First-principles data

When a statistically disordered mixed crystal of InN0.067P0.933 [P63mc] is calculated with r²SCAN+rVV10, the V/N is 25 Å3/atom.
We ran r²SCAN on a statistically disordered mixed crystal of Hf0.25Zr0.75Ge2 [Cmcm] and found that its V/N is 18 Å3/atom.
When orthorhombic Sc2Zn5In [Amm2] is calculated with r²SCAN, the V/N is 17 Å3/atom.
We ran r²SCAN on a random alloy of GdBiSn2O7 [Fd-3m] (remark: The cell didn't keep the structure that is given, since the atoms of one kind of site moved 0.21 Å together, so its values are those of a distorted form) and found that its V/N is 13 Å3/atom.
When a statistically disordered mixed crystal of Nb0.75Ta1.25O5 [C2/c] is calculated with r²SCAN, the V/N is 12 Å3/atom.
When HfTeS [Aem2] is calculated with r²SCAN+rVV10, the V/N is 27 Å3/atom.
We ran r²SCAN+rVV10 on CaGe3S4 [Pm] and found that its V/N is 21 Å3/atom.
When a statistically disordered mixed crystal of InGaO3 [R-3c] is calculated with r²SCAN, the V/N is 11 Å3/atom.
We ran r²SCAN+rVV10 on monoclinic Sr6RhN [C2/m] and found that its V/N is 37 Å3/atom.
When a statistically disordered mixed crystal of CuB0.25In0.75S2 [I-42d] is calculated with r²SCAN, the V/N is 19 Å3/atom.
We ran r²SCAN on Sc6As2S [C2/m] and found that its V/N is 20 Å3/atom.
When a statistically disordered mixed crystal of Hf0.071Ge0.929O2 [P42/mnm] is calculated with r²SCAN, the V/N is 10 Å3/atom.
We ran r²SCAN on G-type lanthanum disilicate and found that its V/N is 14 Å3/atom. When La2Si2O7 (P-1) is measured, the volume is 13.17 Å³/atom (diffraction).
When monoclinic YAl3N4 [Cm] is calculated with r²SCAN, the V/N is 12 Å3/atom.
We ran r²SCAN+rVV10 on a statistically disordered mixed crystal of Cu2ZnSi0.75Ge0.25Te4 [I-42m] and found that its V/N is 26 Å3/atom.
When a random alloy of GaP0.967N0.033 [P63mc] is calculated with r²SCAN, the V/N is 20 Å3/atom.